Formula & Space group & Case & Theory & Remark & Result & observed \\
\hline
Na$_2$SrSiO$_4$ & P2$_1$3 & - & DFT-r2SCAN & - & net spin moment 0.0 μB/atom & - \\
AgScS$_2$ & R$\bar{3}$m & - & r2SCANh & - & net spin moment 0.0 μB/atom & - \\
SrAl$_2$ThO$_6$ & P4/mmm & - & the learned potential PET-MAD, at its own relaxed structure and not DFT's & - & MLIP-relaxed volume 10.68 A^3/atom; formation energy E$_f$ from a purely MLIP-based relaxation -3.583 eV/atom; energy above hull (E$_{hull}$) from relaxation with only a machine learning interatomic potential -2 meV/atom & - \\
KCoMn$_2$O$_6$ & C2/m & - & r2SCAN+U & - & volume per atom 13 A^3/atom & - \\
Rb$_3$BiO$_4$ & P2/c & - & DFT-r2SCAN & - & volume per atom 19 A^3/atom & - \\
Co$_3$OCl$_4$ & I2$_1$2$_1$2$_1$ & - & r2SCAN+U & - & mass density 2.85 g/cm3; energy relative to competing phases 69 meV/atom & - \\
Bi$_8$Se$_9$ & R$\bar{3}$m & - & r2SCAN+rVV10 & - & mass density 7.82 g/cm3; energy relative to competing phases 4 meV/atom; energy of cohesion 3.01 eV/atom; total density of states (TDOS) at E$_F$ 0.04 per eV per atom & - \\
Sr$_3$BiI$_3$ & R$\bar{3}$c & - & DFT-r2SCAN & - & bulk modulus B 18 GPa & - \\
Sr$_2$MgHg$_3$Bi$_4$ & P3m1 & - & r2SCAN+rVV10 & - & theoretical energy band gap 0.0 eV & - \\
Li3Zn2VN4 & C2 & - & DFT-PBEsol & - & theoretical minimum direct band gap 2.03 eV & - \\
K$_2$GdAlSe$_4$ & I$\bar{4}$2m & - & r2SCAN+rVV10 & - & net spin moment 0.9 μB/atom & - \\
Cs$_3$Zn$_2$W$_2$Cl$_{13}$ & Cm & - & r2SCAN+U+rVV10 & - & mass density 4.11 g/cm3 & - \\
Mg$_2$NiGa & F$\bar{4}$3m & - & DFT-PBE & - & mass density 4.69 g/cm3; energy relative to competing phases 149 meV/atom; energy of cohesion 2.72 eV/atom; total density of states (TDOS) at E$_F$ 0.32 per eV per atom & - \\
TlMoCl6 & R3 & - & r2SCAN+U+rVV10 & - & ΔH$_f$ -1.1 eV/atom & - \\
CsZn4P3 & P4/mmm & - & r2SCAN+rVV10 & - & net spin moment 0.0 μB/atom & - \\
Ba$_3$Yb$_2$O$_5$Br & P4/mmm & - & r2SCAN+rVV10 & the magnetic order is undecided & net spin moment 0.1 μB/atom & - \\
BaGa$_2$SiSe$_6$ & P1 & - & r2SCAN+rVV10 & - & ΔH$_f$ -1.1 eV/atom & - \\
Sr$_2$RuH$_4$ & Cmcm & - & r2SCANh & - & theoretical minimum direct band gap 0.54 eV; mass density 4.27 g/cm3; energy relative to competing phases 109 meV/atom & - \\
Cs$_3$Ti$_4$F$_{16}$ & C2/m & - & DFT-r2SCAN & - & volume per atom 19 A^3/atom & - \\
Ca$_3$MnFe$_2$O$_8$ & Pmn2$_1$ & - & DFT-r2SCAN & - & shear modulus μ 70 GPa; Young's modulus of elasticity 183 GPa & - \\
BaNb$_2$O$_6$ & Pbam & - & DFT-r2SCAN & - & mass density 5.57 g/cm3; energy relative to competing phases -51 meV/atom; energy of cohesion 6.67 eV/atom & BaNb2O6 (orthorhombic): density = 5.44 g/cm³ (298 K) \\
LiMgPt$_2$ & P4/mmm & no spin & DFT-r2SCAN & - & bulk modulus B 126 GPa & - \\
rorisite (CaClF) & P4/nmm & - & DFT-r2SCAN & - & volume per atom 17 A^3/atom & volume = 17.23 Å³/atom (diffraction) \\
KCd$_4$P$_3$ & P4/mmm & - & DFT-PBE & - & net spin moment 0.0 μB/atom & - \\